At the BEEF-vdW level, Al3In3SbAs5 (Cm) shows a calculated band-gap energy of 0.2 eV.

At the hybrid DFT (HSE06) level, silver aluminum selenide (P42/m) shows a calculated band-gap energy of 3.4 eV. In experiments on AgAlSe2 (I-42d), the band gap is 2.7 eV (powder, diffuse reflectance).

At the hybrid DFT (HSE06) level, Ga5P3As2 (Cm) (at p = 2 GPa) shows a calculated band-gap energy of 2.0 eV. As measured, GaAs0.4P0.6 (alloy, F-43m) at ambient pressure has a band gap of 2.1 eV (300 K).

At the hybrid DFT (HSE06) level, ZrTa2Ru3 (P4/mmm) shows a calculated band-gap energy of 0.0 eV.

At the optB86b-vdW level, Sr3CaBr8 (I4/mmm) shows a calculated band-gap energy of 4.0 eV.

At the hybrid DFT (HSE06) level, TiCo2Ga (Fm-3m) (remark: doubtful) shows a calculated band-gap energy of 0.0 eV.

At the hybrid DFT (HSE06) level, CoCuAl5 (Cm) shows a calculated band-gap energy of 0.0 eV.

At the rSCAN level, Pt2AuZn3 (P4/mmm) shows a calculated band-gap energy of 0.0 eV.

At the hybrid DFT (HSE06) level, RbAgI2O6 (Pm) (same cell size and shape as RbKI2O6) shows a calculated band-gap energy of 3.9 eV.

At the DFT (r2SCAN) level, MgLaNi2Ge2 (P-3m1) (same cell size and shape as MgLaNi2Si2) shows a calculated band-gap energy of 0.0 eV.

At the hybrid DFT (HSE06) level, B1 strontium selenide shows a calculated band-gap energy of 3.0 eV. In experiments on it, the band gap is 3.81 eV (single crystal, optical spectra).

At the rev-vdW-DF2 level, Na2Cu2ZrS4 (C2/m) shows a calculated band-gap energy of 0.0 eV.